Ti₂PtNiGe₂ (P4̄m2, #115) by GW (G₀W₀@PBE) -> theoretical E_g (direct) 0.934 eV
MgZnO2 (R-3m), +4.5% uniaxial strain along [0001], other dimensions held by PBE -> lowest optical-branch frequency at the BZ center (negative for an imaginary mode) 120.2 cm⁻¹, ε_∞ (isotropic average) 4.206
ZnCdHfGeO₆ (R3, #146), +2.25% biaxial strain in the (0001) plane by PBE -> volume 11.7 Å³/atom
RbLuSe₂ (R3̄m, #166), +3% uniaxial strain along [0001] by PBE -> theoretical bandgap energy 1.98 eV
KScSTe (Pmm2, #25) by PBEsol -> ΔH_f -1.24 eV per atom
PdVGeSi (Pm) by PBEsol -> theoretical density 7.365 g/cm³, mean NN distance 2.469 Å, lattice parameter a 5.834 Å, unit-cell parameter b 3.063 Å, cell parameter along the c axis 6.517 Å, β (conventional cell) 91.94 °
Ca₂H₃NO₆ (P6̄2m, #189) by MACE-MPA-0 (machine-learned potential) (remark: without LO-TO splitting) -> top zone-centre optical mode 3717 cm⁻¹
CrI₂ (P2₁, #4) by PBE+D3(BJ) -> highest spin moment of any atom 3.385 Bohr magnetons [measured: CrI2 (Cmc21): ordered moment = 2.95 μB (for Cr, 8 K, time-of-flight neutron powder diffraction)]
ordered Al₀.₅Ga₀.₅N (R3̄m, #166) by optB88-vdW -> volume 9.0 Å³/atom
KCrAs₂S₇ (C2, #5) by PBEsol -> highest spin moment of any atom 2.680 Bohr magnetons
SrZrNi4P4 (C2/m), -1.5% biaxial strain in the (100) plane by PBEsol -> volume 13.4 Å³/atom
Ga2NP (Amm2) by r2SCAN+D3(BJ) -> theoretical bandgap energy 0.00 eV
ZnC2Se2 (Pc) by PET-MAD-S 1.6 (machine-learned potential) -> volume 15.7 Å³/atom
LaB12Ge (P4/mmm) by PBEsol -> theoretical bandgap energy 0.00 eV
magnetite (Fe₃O₄) by PBEsol -> volume 10.1 Å³/atom [measured: volume = 10.56 Å³/atom (diffraction)]
MnFeNi₂ (Imm2, #44), +0.5% biaxial strain in the (001) plane by MEAM (force field) -> energy difference ΔE with respect to the unstrained lattice 0.367 meV atom⁻¹, mean in-plane stress σ_∥ (positive = tensile) 1.019 GPa
SnSiGe2 (P-4m2) by PBE -> volume 25.7 Å³/atom
hexagonal MoP, -0.8% uniaxial strain along [11-20] by LDA+SOC -> theoretical bandgap energy 0.00 eV [measured: unstrained MoP (P-6m2): band gap = 0 eV (a metal, no gap)]
ordered Sn₀.₈Si₀.₂Se₂ (P3̄m1, #164) by MACE-MPA-0+D3(BJ) (machine-learned potential) -> volume 24.8 Å³/atom
NaCo5O3F5 (Cm), -1.5% uniaxial strain along [010] by PBE (remark: not the ground state) -> highest spin moment of any atom 2.477 Bohr magnetons, energy difference ΔE with respect to the unstrained lattice 0.725 meV atom⁻¹, uniaxial stress (tension positive) -1.302 GPa
CdZn₃Se₂Te₂ (Pm, #6), +2.4% biaxial strain in the (001) plane by mBJ -> average electron effective mass 0.16 m₀
Ba₂RuCrO₆ (I4/mmm, #139) by PBE+U -> highest spin moment of any atom 2.810 Bohr magnetons
wurtzite GaAs (P63mc), -2.4% uniaxial strain along [1-100], other dimensions held by PBEsol (remark: without LO-TO splitting) -> top zone-centre optical mode 278 cm⁻¹ [measured: GaAs (P63mc): highest zone-centre phonon = 267 cm⁻¹ (nanostructure, Raman scattering at room temperature)]
Hf₂SSeTe₂ (P3m1, #156) by PBE+D3(BJ) -> DOS near E_F (about ±0.4 eV) 0.227 states/eV per atom